First-principles data

1. InGaAlN3 (space group Cm): PBE enthalpy of formation -0.48 eV per atom
2. SrRu2HfO6 (space group Fm-3m): PBEsol enthalpy of formation -1.45 eV per atom
3. SrNiMn3O8 (space group R-3m): PBE+U enthalpy of formation -2.05 eV per atom
4. AlBP2 (space group C2/m): LDA (remark: doubtful: it includes the strain energy of another functional's geometry) enthalpy of formation -0.20 eV per atom
5. SnMoS4 (space group P-6m2): optB88-vdW enthalpy of formation -0.68 eV per atom
6. TiPI (space group P3m1): vdW-DF2 enthalpy of formation -0.86 eV per atom
7. ScInGa2O6 (space group P-3m1): SevenNet-0+D3(BJ) (machine-learned potential) enthalpy of formation -2.32 eV per atom
8. ScAgSTe (space group Pmm2): SCAN enthalpy of formation -1.06 eV per atom
9. Sn2GeSiO8 (space group C2/m): PBEsol enthalpy of formation -1.95 eV per atom
10. CuSbSe2 (space group R3m): LAK (remark: doubtful: it includes the strain energy of another functional's geometry) enthalpy of formation -0.03 eV per atom; vs experiment: CuSbSe2 (Pnma): formation enthalpy = -98.4 kJ/mol (at 298 K, by electromotive force measurements)
11. SnS2 (space group Fd-3m): PET-OMat-S+D3(BJ) (machine-learned potential) enthalpy of formation -0.55 eV per atom; vs experiment: SnS2 (berndtite, P-3m1): formation enthalpy = -36.7 kcal/mol
12. Ta3Zr2C5 (space group I4/mmm): LAK (remark: doubtful: it includes the strain energy of another functional's geometry) enthalpy of formation -0.78 eV per atom
13. AgSn2AsBr2 (space group P-6m2): SevenNet-l3i5 (machine-learned potential) enthalpy of formation -0.30 eV per atom
14. Zn6S3Se2Te (space group P3m1): PBEsol (remark: doubtful: it includes the strain energy of another functional's geometry) enthalpy of formation -0.65 eV per atom
15. MoW3 (space group Ama2): PBE enthalpy of formation 0.08 eV per atom
16. Mn3S2Se (space group I-4m2), FM state: LAK (remark: doubtful: it includes the strain energy of another functional's geometry) enthalpy of formation -1.11 eV per atom